Calculated properties

Calculations on the (1 0 0) surface of NbS2 in P4_2/mnm, No. 136 (9.0-Å-thick slab) with PBE (remark: doubtful: it includes the strain energy of another functional's geometry) yield a surface energy of 0.41 J/m2. With PBEsol, we obtain for a (10-10) slab of AlN (approx. thickness 8 Å, B instead of the outermost Al) an ionization potential of 6.51 eV. Calculations on the (110) surface of RuNiAl2 in P4/mmm (6.3 Å film) with PBEsol yield a density of states within about 0.2 eV of the Fermi level of 0.487 states/eV per atom. With optB88-vdW, we obtain for a neutral Se vacancy (site 4 of 7) in Nb2Mo2SSe7 in P3m1 (36-atom cell) a density of states within about 0.4 eV of the Fermi level of 0.370 states/eV per atom. Calculations on the (010) surface of VW3Si8 in Immm (11.8 Å film) with r²SCAN+rVV10 yield a work function of 4.62 eV. Calculations on a neutral P-on-Ga antisite defect (site 4 of 5) in InGa5P6 in P3m1, No. 156 (supercell size: 36 atoms, reference: pure elements) with PET-OMat-S+D3(BJ) (machine-learned potential) yield a formation energy of 2.51 eV. Calculations on the (10-10) surface of wurtzite InP in P6_3mc, No. 186 (7.3-Å-thick slab) with LDA yield an electron affinity of 4.05 eV. As measured, InP (F-43m) has an electron affinity of 4.4 eV (approximate value). Calculations on the (0 1 0) surface of ordered Mg0.5Zn0.5O in Pmc2_1, No. 26 (11.4-Å-thick slab) with HSE06@PBE yield an electron affinity of 4.03 eV. With r²SCAN, we obtain for a neutral Ge-on-Si antisite defect (4-fold site) in Si2CGe in P6_3mc, No. 186 (supercell size: 32 atoms, reference: pure elements) (remark: doubtful: it includes the strain energy of another functional's geometry) a formation energy of 0.54 eV. With rev-vdW-DF2, we obtain for InGaAl4As6 in C222 a hole mass (harmonic mean over directions) of 0.158 m_e and a highest zone-centre vibration of the computed cell of 370.8 cm⁻¹. With PW91, we obtain for TiWSi4 in F222, No. 22 a density of states within about 0.4 eV of the Fermi level of 0.345 states/eV per atom. Calculations on layered Li2MnO3 with WC yield a largest spin moment on one atom of 2.602 μB. Experiment gives it an ordered moment of 2.296 μB (single crystal, for Mn, 10 K, single-crystal neutron diffraction).